orthorhombic Al₂PtCuCo (Pmm2), 1/1 superlattice by r2SCAN -> ρ 9.489 g cm⁻³, average distance from each atom to its closest neighbor 2.468 Å, lattice parameter a 2.793 Å, lattice parameter b 3.528 Å, length of lattice vector c 13.20 Å, average distance from Cu to its 12 nearest neighbors 2.661 Å
orthorhombic AuLiS (Cmcm) by HSE06 -> ρ 5.743 g cm⁻³, average distance from each atom to its closest neighbor 2.344 Å, lattice parameter a 4.490 Å, lattice parameter b 10.31 Å, length of lattice vector c 5.893 Å, average distance from S to its 4 nearest neighbors 2.354 Å
tetragonal Sn₂Fe₂La (I4/mmm) by r2SCAN -> ρ 7.336 g cm⁻³, average distance from each atom to its closest neighbor 2.787 Å, lattice parameter a 4.315 Å, length of lattice vector c 11.87 Å, average distance from Fe to its 8 nearest neighbors 2.845 Å
monoclinic AuCdTi₂ (P2₁/m), 2/2 superlattice by r2SCAN -> ρ 9.562 g cm⁻³, average distance from each atom to its closest neighbor 2.772 Å, lattice parameter a 6.359 Å, lattice parameter b 3.333 Å, length of lattice vector c 6.638 Å, conventional unit cell angle β 90.22 deg
ScCoBC (Pmm2), 2 + 2 superlattice by PBEsol -> ρ 4.923 g cm⁻³, average distance from each atom to its closest neighbor 1.841 Å, lattice parameter a 3.201 Å, lattice parameter b 4.578 Å, length of lattice vector c 11.66 Å, average C nearest-neighbor distance 1.382 Å
NbNiPd (Pmmm), 1 + 1 superlattice by r2SCAN -> ρ 9.992 g cm⁻³, average distance from each atom to its closest neighbor 2.660 Å, lattice parameter a 2.822 Å, lattice parameter b 3.687 Å, length of lattice vector c 8.244 Å, average distance from Pd to its 12 nearest neighbors 2.745 Å
Zr6Si2BC (C2/m), 1 + 1 superlattice by r2SCAN -> ρ 5.883 g cm⁻³, average distance from each atom to its closest neighbor 2.427 Å, lattice parameter a 11.13 Å, lattice parameter b 3.548 Å, length of lattice vector c 8.951 Å, conventional unit cell angle β 90.15 deg
cubic antiperovskite Ca3GeO (Pm-3m) by HSE06 -> ρ 3.292 g cm⁻³, average distance from each atom to its closest neighbor 2.557 Å, lattice parameter a 4.723 Å, average distance from Ge to its 12 nearest neighbors 3.340 Å [experimental value: a = 4.728 Å (diffraction)]
monoclinic ZrNi (P2₁/m) by PBEsol -> ρ 7.704 g cm⁻³, average distance from each atom to its closest neighbor 2.618 Å, lattice parameter a 3.256 Å, lattice parameter b 4.021 Å, length of lattice vector c 5.190 Å, conventional unit cell angle β 108.0 deg
hexagonal Nb₂SiB (P6₃/mmc) by r2SCAN -> ρ 6.435 g cm⁻³, average distance from each atom to its closest neighbor 2.369 Å, lattice parameter a 3.282 Å, length of lattice vector c 12.43 Å, average distance from B to its 6 nearest neighbors 2.278 Å
hexagonal CdSnTe₂ (P6₃mc) by r²SCAN+rVV10 -> ρ 5.524 g cm⁻³, average distance from each atom to its closest neighbor 2.836 Å, lattice parameter a 4.429 Å, average distance from Cd to its 4 nearest neighbors 2.780 Å
monoclinic CrNbB₃ (C2/m), 2/2 superlattice by PBEsol -> ρ 6.614 g cm⁻³, average distance from each atom to its closest neighbor 1.948 Å, lattice parameter a 18.80 Å, lattice parameter b 3.153 Å, length of lattice vector c 6.009 Å, conventional unit cell angle β 90.50 deg